Computed values

[PBE] Zr2Fe3In3Sn (P6_3/mcm): formation enthalpy = 0.12 eV per atom
[r2SCAN+D4] Cs3Tl2Cl5 (P4/mmm) (remark: doubtful: it includes the strain energy of another functional's geometry): formation enthalpy = -1.82 eV per atom
[PBE] CdPbSeTe (P3m1): formation enthalpy = -0.42 eV per atom
[PET-OMat-S (machine-learned potential)] ordered Mo3Ga0.5Al0.5 (Pm-3): formation enthalpy = -0.18 eV per atom
[MS2] Ti2NbCo8Cu (Pmm2) (remark: doubtful: it includes the strain energy of another functional's geometry): formation enthalpy = -0.13 eV per atom
[LDA] KScZr2O6 (Amm2) (remark: doubtful: it includes the strain energy of another functional's geometry): formation enthalpy = -3.55 eV per atom
[PBEsol] theta-Ga2Cu (P4/mmm): formation enthalpy = 0.01 eV per atom
[PBE+U] BaMnInF7 (C2/c): formation enthalpy = -3.27 eV per atom
[PBE] ordered W0.75Mo0.25Ge0.25Si1.75 (I4mm): formation enthalpy = -0.31 eV per atom
[r2SCAN] Ge2InSb3Se8 (C222) (remark: doubtful: it includes the strain energy of another functional's geometry): formation enthalpy = -0.20 eV per atom
[optB88-vdW] Ti3Ir3Ge2Si (P3): formation enthalpy = -0.75 eV per atom
[MS2] CoIrGeSi (Pmm2) (remark: doubtful: it includes the strain energy of another functional's geometry): formation enthalpy = -0.21 eV per atom
[LDA] YAgSe2 (P212121) (remark: doubtful: it includes the strain energy of another functional's geometry): formation enthalpy = -1.18 eV per atom
[r2SCAN] KMgWNbO6 (F-43m): formation enthalpy = -2.37 eV per atom
[MACE-MPA-0+D3(BJ) (machine-learned potential)] ordered Sn0.5Si0.5O2 (Cc): formation enthalpy = -2.22 eV per atom
[PBE] Ni3Sn2Bi2 (Cm): formation enthalpy = -0.01 eV per atom
[SevenNet-0 (machine-learned potential)] ScBN2 (P-6m2) (remark: doubtful: it includes the strain energy of another functional's geometry): formation enthalpy = -0.10 eV per atom
[PBE] Cd4SSe3 (Pmmm): formation enthalpy = -0.47 eV per atom
[SCAN] orthorhombic PdS2 (remark: doubtful: it includes the strain energy of another functional's geometry): formation enthalpy = -0.38 eV per atom; vs experimental value: formation enthalpy -81 kJ/mol (298 K, thermochemical tables)
[PBE] WTeSe6 (R-3): formation enthalpy = 0.01 eV per atom
[LAK] Pb2GeSi5 (Cm) (remark: doubtful: it includes the strain energy of another functional's geometry): formation enthalpy = 0.34 eV per atom
[PET-OMAD-S (machine-learned potential)] antifluorite Mg2Pb: formation enthalpy = -0.11 eV per atom; vs experimental value: formation enthalpy -50.1 kJ/mol (CaF2 type (C1), 298 K)
[PBEsol] HfFeGe (P-62m): formation enthalpy = -0.64 eV per atom
[PBE] ordered Ba0.5Ca0.5Mg2As2 (P2/m) (remark: doubtful: it includes the strain energy of another functional's geometry): formation enthalpy = -0.94 eV per atom
[PW91] Ga5AlAs6 (P3m1) (remark: doubtful: it includes the strain energy of another functional's geometry): formation enthalpy = -0.38 eV per atom
[PET-MAD-S 1.6 (machine-learned potential)] AgGaS2 (Amm2): formation enthalpy = -0.30 eV per atom; vs experimental value: AgGaS2 (I-42d): formation enthalpy -302.8 kJ/mol (298 K, EMF)
[PBE] Ge3C (P3m1): formation enthalpy = 0.99 eV per atom
[MACE-MPA-0 (machine-learned potential)] Ba3PbTa2O9 (P63/mmc): formation enthalpy = -2.85 eV per atom
[r2SCAN+D3(BJ)] MgCd2SnO4 (Amm2): formation enthalpy = -1.56 eV per atom
[PBE] GaSb (Cmcm) (remark: doubtful: it includes the strain energy of another functional's geometry): formation enthalpy = 0.02 eV per atom; vs experimental value: GaSb (F-43m): formation enthalpy -41.8 kJ/mol, or -0.217 eV/atom (298 K)
[PBEsol+D3(BJ)] ordered In0.5Al0.5P0.25Sb0.25As0.5 (C2) (remark: doubtful: it includes the strain energy of another functional's geometry): formation enthalpy = -0.18 eV per atom
[MACE-MPA-0 (machine-learned potential)] ErNbO4 (Cmmm): formation enthalpy = -3.18 eV per atom